| formula | symmetry | case | experiment | theory | remark | calculated energy gap [eV] |
|---|---|---|---|---|---|---|
| BaLa5Sb6 (barium lanthanum antimonide) | C2/m | (010)-oriented surface, 6.9 Å thick film | - | HSE06 | - | 0.0 |
| (100) titanium monosilicide surface | Cmmm | 9.0 Å thick film | bulk TiSi (Pnma): band gap = 0 eV (metallic, no gap) | r²SCAN+rVV10 | - | 0.0 |
| YCo4Sn2Ge4 | I-42m | (001) surface, 8.3 Å film | - | HSE06 | - | 0.0 |
| TaMn2Si (tantalum manganese silicide) | Fm-3m | (110)-oriented surface, 4.1 Å thick film | - | PBEsol+DMFT | - | 0.0 |
| Co8CN3 | C2/m | - | - | r2SCAN | - | 0.0 |
| Rb2TiCl4Br2 | I4/mmm | - | - | MS-PBEl | - | 2.3 |
| Cd3HgSe4 (cadmium mercury selenide) | Pmn2_1 | (010)-oriented surface, 14.9 Å thick film | - | HISS | - | 1.9 |
| MgZnO2 (magnesium zinc oxide) | Pmmn | (100)-oriented surface, 6.0 Å thick film | MgZnO2 (alloy, P63mc): band gap = 4.5 eV (film) | HSE06 | - | 2.5 |
| As2OS2 | P1 | - | - | r²SCAN-L | - | 1.3 |
| Ta-Fe compound TaFe | Pm-3m | (110)-oriented surface, 4.3 Å thick film | - | HISS | - | 0.0 |
| CdGa2GeO6 | C2/c | - | - | HSE06 | - | 3.5 |
| CaPtP (calcium platinum phosphide) | P-6m2 | - | - | HISS | - | 0.0 |
| SrAu2SnSe4 (strontium gold tin selenide) | I222 | (010)-oriented surface, 19.7 Å thick film | - | SOGGA | - | 1.0 |
| BeSnSb2 (beryllium tin antimonide) | I-42d | (110)-oriented surface, 14.9 Å thick film | - | rev-vdW-DF2 | - | 0.0 |
| BaCu8P4 (barium copper phosphide) | P-1 | - | - | HISS | - | 0.0 |
| TiNiSi (titanium nickel silicide) | P-62m | (10-10)-oriented surface, 20.9 Å thick film | - | HISS | - | 0.0 |
| (010) Pd5NiGeSi2 surface | Amm2 | 11.3 Å thick film | - | PBEsol | - | 0.0 |
| Ge2Si2C | Imm2 | - | - | HSE06 | - | 0.0 |
| RbKAg2Cl6 | P-1 | - | - | PBEsol | - | 0.0 |
| Sc2Ge2Te5 | Cm | - | - | HSE06 | - | 1.2 |
| TiPt4 | Imma | - | - | HISS | - | 0.0 |
| Rh-Cu compound Rh3Cu | I4/mmm | (100)-oriented surface, 7.5 Å thick film | - | HSE03 | - | 0.0 |
| Pt-Zn-Pb compound Pt3ZnPb2 | Cmcm | - | - | HSE12+SOC | - | 0.0 |
| Zn8Te3Se5 | Cm | - | - | HSE06+D3 | - | 2.0 |
| (100) tetragonal CsAgCl2 surface | - | 5.0 Å thick film | CsAgCl2 (Cmcm): optical gap = 4.38 eV (powder, indirect, microcrystals grown with NaCl additive (Na/Ag = 0.5), Tauc plot) | r2SCAN | - | 3.4 |
| YbAu2Si2 (ytterbium gold silicide) | I4/mmm | (100)-oriented surface, 6.4 Å thick film | - | HSE03 | - | 0.0 |
| TcCl3 | C2/m | sheet, 3 layers | - | HSE06+D3(BJ) | doubtful | 0.8 |
| SmTlS2 | R-3m | - | - | HSE06 | - | 0.0 |
| (11-20) CdZn2STe2 surface | P3m1 | 8.5 Å thick film | - | HSE12 | - | 2.8 |
| Li3Nb2VCo3Al3 | Cc | - | - | HSE06 | - | 0.6 |
| WMn2Si | Fm-3m | - | - | HSE06 | - | 0.0 |
| SrZn2 | - | (10-11) film, about 14 Å thick, with Ba for the outermost Sr | - | HSE06 | - | 0.0 |